DFT results

CHGNet 0.3.0 (machine-learned potential) run on KLaO4Ti (P4/nmm, No. 129), biaxial ε∥ = +1%, (001) plane finished: energy relative to the unstrained cell = 1.317 meV/atom, mean in-plane stress, positive in tension = 1.283 GPa
PBE run on N4Nb2TaV (R3m, No. 160), at 1.5 GPa finished: density of states within about 0.2 eV of the Fermi level = 0.605 states/eV per atom
PBEsol run on GeSb2Se4 (I-4m2, No. 119) finished: energy of formation = -0.17 eV/atom
LDA run on Cu2Sb-type Mn2Sb, biaxial ε∥ = -2.4%, (001) plane finished: density of states within about 0.4 eV of the Fermi level = 0.920 states/eV per atom, largest spin moment on one atom = 2.867 μB; vs observed: unstrained Mn2Sb (Cu2Sb type, P4/nmm): ordered moment 2.13 μB (for Mn, site M(I))
rVV10 run on MoSe4Ti (P2/m, No. 10) finished: density = 5.865 g/cm³, mean distance to the nearest neighbour = 2.578 Å, lattice constant a = 5.999 Å, lattice constant b = 3.472 Å, lattice constant c = 6.250 Å, β of the conventional cell = 90.15 °
HSE06@PBE run on Cl2N2SnZr, two-dimensional structure, in-plane εxx = εyy = -1% finished: calculated band gap = 2.66 eV
LDA run on GaN, biaxial ε∥ = +3%, (0001) plane finished: hole mass (harmonic mean over directions) = 0.361 m_e, energy relative to the unstrained cell = 25.72 meV/atom, mean in-plane stress, positive in tension = 11.67 GPa; vs observed: unstrained GaN (P63mc): hole mass 0.6 m_e (density-of-states)
PBEsol run on ordered Sn0.125Si0.375Ge0.5 (P-43m, No. 215), biaxial ε∥ = -1.5%, (111) plane (remark: doubtful: the gap is so narrow that the bands may be crossed or inverted) finished: calculated smallest direct gap = 0.128 eV
PET-MAD-S 1.6 (machine-learned potential) run on BaNiSnTe4 (I-4, No. 82), biaxial ε∥ = +1.5%, (001) plane finished: volume = 32.0 Å³/atom
PBE run on AlSb (R-3m, No. 166) finished: lattice constant a = 3.272 Å, lattice constant c = 15.05 Å, density = 5.311 g/cm³, mean distance to the nearest neighbour = 3.140 Å; vs observed: AlSb (F-43m): density 4.26 g/cm³ (300 K)
PBEsol run on EuSe (Fm-3m, No. 225) finished: energy of formation = -2.09 eV/atom; vs observed: formation enthalpy -392.5 kJ/mol
PBEsol run on Al2LuO6Y (R32, No. 155), biaxial ε∥ = +0.5%, (10-10) plane (remark: doubtful: the cells may differ in a second way, such as a distortion that only some of them made, so their differences needn't come from the stated change) finished: volume = 10.0 Å³/atom
PBEsol run on Ba2TaRuO6 (P4/mmm), -3% uniaxial strain along [100], other dimensions held (remark: doubtful) finished: energy relative to the unstrained cell = 14.16 meV/atom, uniaxial stress, positive in tension = -11.41 GPa
MACE-MPA-0 (machine-learned potential) run on GaIn2O6Sc (P-6m2, No. 187) finished: elastic constant C44 = 73.92 GPa, Poisson's ratio (Hill average) = 0.317, longitudinal speed of sound in a polycrystal = 6.388 km/s, transverse speed of sound in a polycrystal = 3.309 km/s, elastic Debye temperature = 473.5 K
PET-MAD-S 1.6 (machine-learned potential) run on ordered Cd0.5Mg0.5F2 (Cmmm, No. 65) finished: volume = 13.0 Å³/atom
HSE06@PBE run on ideal beta-cristobalite GeO2 finished: calculated band gap = 4.49 eV; vs observed: GeO2 (rutile, P42/mnm): band gap 4.68 eV (10 K, optical absorption)